Calculated properties

ordered Ge0.5Si0.5O2 in Pc, monoclinic, [010] axis strained uniaxially by +0.5% by PBEsol => hole mass (harmonic mean over directions) 2.659 m_e, energy relative to the unstrained cell 0.025 meV/atom, uniaxial stress, positive in tension 0.201 GPa
ordered Ta0.5Nb0.5C in P4/mmm, tetragonal, +2% (110) biaxial strain by optB88-vdW => theoretical band gap 0.00 eV
α-Cd3TeO6 by HSE06@PBE => theoretical band gap 2.22 eV
ZnO by PBEsol (remark: without LO-TO splitting) => top optical phonon 531 cm⁻¹ [experimental value: highest zone-centre phonon = 552 cm⁻¹ (the silent B1 mode, at 10 K, by inelastic neutron scattering, on a single crystal)]
Pb2RuZrO6 in I4/m, tetragonal by PBEsol => volume 13.0 Å³ per atom
CdMnZnSe3 in Imm2, orthorhombic by PET-OMat-S (machine-learned potential) (remark: not the ground state) => energy of formation -0.57 eV per atom
NaNiTiF6 in P321, trigonal by PBE+U => volume 12.3 Å³ per atom
tetragonal SiS2 in I-42d, -0.8% biaxial strain in the (001) plane by PBE => lattice constant a 5.595 Å, lattice constant c 8.786 Å, density 2.227 g/cm³, mean distance to the nearest neighbour 2.152 Å, shortest distance from S to its first shell of neighbours 2.152 Å, longest distance from S to its first shell of neighbours 2.152 Å [experimental value: unstrained SiS2 (I-42d): a = 5.42, c = 8.718 Å (diffraction); unstrained SiS2 (orthorhombic, Ibam): density = 2.04 g/cm³]
Ge8S2Se3Te3 in Pmm2 by RPBE (remark: doubtful: it includes the strain energy of another functional's geometry) => energy of formation -0.09 eV per atom
Li2CrF5 in C2/c, monoclinic by PBE+U => lattice constant a 10.21 Å, lattice constant b 5.160 Å, lattice constant c 7.153 Å, β of the conventional cell 111.7 °
ordered Cd0.5Hg0.5S in P-6m2, hexagonal by rVV10 => density 5.409 g/cm³, mean distance to the nearest neighbour 2.509 Å, lattice constant a 4.269 Å, lattice constant c 14.67 Å, mean distance from the Hg site to its 3 nearest neighbours 2.520 Å
TaMo3As4 in P-6m2, hexagonal, [0001] axis strained uniaxially by +1% by PET-MAD-S 1.6 (machine-learned potential) => volume 16.6 Å³ per atom